Calculated properties

r²SCAN predicts that BaSr2CaAg [P4/mmm] has an average volume per atom of 48 A^3/atom.

r²SCAN+rVV10 predicts that AgTbBaTe3 [Cmcm, orthorhombic] has an average volume per atom of 32 A^3/atom.

r²SCAN gives paraelectric hexagonal GaYO3 an average volume per atom of 12 A^3/atom.

r²SCAN+rVV10 predicts that Cd3In4Cl10 [I4/mmm] has an average volume per atom of 28 A^3/atom.

r²SCAN predicts that In4Y5 [P6_3/mcm, hexagonal] has an average volume per atom of 28 A^3/atom.

r²SCAN gives AlMgYLa [F-43m, cubic] an average volume per atom of 27 A^3/atom.

r²SCAN predicts that Ag2RaO4 [I4_1/a, tetragonal] has an average volume per atom of 16 A^3/atom.

Experimentally, C4H21NO6 (P21/m) has a volume of 8.33 Å³/atom (150 K, diffraction). r²SCAN+rVV10 predicts that C4H21NO6 [P2_1/m, monoclinic] has an average volume per atom of 8 A^3/atom.

r²SCAN+rVV10 predicts that Hg2TcCl8 [C2/m] has an average volume per atom of 26 A^3/atom.

r²SCAN+rVV10 gives Yb2EuSbI3 [P4/mmm, tetragonal] an average volume per atom of 36 A^3/atom.

In experiments on KTi(SO4)2·H2O (P21/m), the volume is 11.88 Å³/atom (150 K, diffraction). r²SCAN+U predicts that KTi(SO4)2·H2O [P2_1/m, monoclinic] has an average volume per atom of 12 A^3/atom.

r²SCAN+rVV10 gives VNb2FeSe10 [Pm, monoclinic] an average volume per atom of 22 A^3/atom.

r²SCAN gives V2Pd6Cu [Fmmm] an average volume per atom of 14 A^3/atom.

r²SCAN gives ZnRh3Ni3 [R-3, rhombohedral] an average volume per atom of 12 A^3/atom.

r²SCAN+rVV10 predicts that La4SbPTe2 [P2/m, monoclinic] has an average volume per atom of 32 A^3/atom.

Experiment gives C6H11N15O6 (P-1) a volume of 9.94 Å³/atom (104 K, diffraction). r²SCAN+rVV10 predicts that C6H11N15O6 [P-1, triclinic] has an average volume per atom of 9 A^3/atom.

r²SCAN gives CaScZrPt2 [I-4m2] an average volume per atom of 23 A^3/atom.

r²SCAN+U predicts that Co2Mg3O7 [Cmc2_1, orthorhombic] has an average volume per atom of 9 A^3/atom.

r²SCAN+rVV10 gives BiSn2Ag [R-3m, rhombohedral] an average volume per atom of 26 A^3/atom.

r²SCAN gives LaMg2In2 [P4/nmm] an average volume per atom of 26 A^3/atom.

r²SCAN gives AlGa2Ba [Pnma, orthorhombic] an average volume per atom of 25 A^3/atom.

r²SCAN gives Al2La3 [Immm, orthorhombic] an average volume per atom of 29 A^3/atom.

r²SCAN predicts that Cu4Se3Br [Pmn21] has an average volume per atom of 21 A^3/atom.

r²SCAN predicts that Cu4Sc2CaSi4 [Immm, orthorhombic] has an average volume per atom of 16 A^3/atom.